Within LDA, C10H6Te2 (P-1) is found to have a theoretical smallest direct gap of 2.137 eV.
Within PBEsol, CsLiOsO4 (I-4) (remark: doubtful) is found to have a theoretical smallest direct gap of 0.990 eV.
Within HSEsol, SrGeV2O8 (P-3) is found to have a theoretical smallest direct gap of 4.795 eV.
delafossite CuAlO2 (R-3m) was studied in LDA, where its theoretical smallest direct gap equals 2.589 eV.
BaMgC2N4 (R-3m) was studied in evGW0@r2SCAN, where its theoretical smallest direct gap equals 4.441 eV.
Within PBEsol, rhombohedral KNbO3 (R3m) (-1.5% biaxial strain parallel to (11-20)) is found to have a theoretical smallest direct gap of 2.722 eV.
Within r²SCAN, Ti2RuNiBi2 intermetallic (I-42d) is found to have a theoretical smallest direct gap of 0.640 eV.
K3Ag2AuAs2 (potassium silver gold arsenide) (C2/m) was studied in SCAN+rVV10, where its theoretical smallest direct gap equals 1.087 eV.
Experimentally, Mg2SnS4 (orthorhombic, Pnma) has a band gap of 2.05 eV (approximate). Mg2SnS4 (magnesium tin sulfide) (P-3m1) was studied in DD-RSH-CAM, where its theoretical smallest direct gap equals 3.278 eV.
Within r2SCAN+D3(BJ), Ti2Sn3S4Se6 (P3m1) (cell parameters taken from Hf2Sn3S4Se6) (remark: doubtful: the gap is so narrow that the bands may be crossed or inverted) is found to have a theoretical smallest direct gap of 0.119 eV.
As measured, unstrained NaCl (Fm-3m) has a band gap of 9.0 eV. NaCl (R3m) (+3% biaxial strain in the (11-20) plane) was studied in HSE06, where its theoretical smallest direct gap equals 6.166 eV.
PdS2O5 (C2/c) (+2.4% biaxial strain in the (010) plane) was studied in r2SCAN+rVV10, where its theoretical smallest direct gap equals 1.005 eV.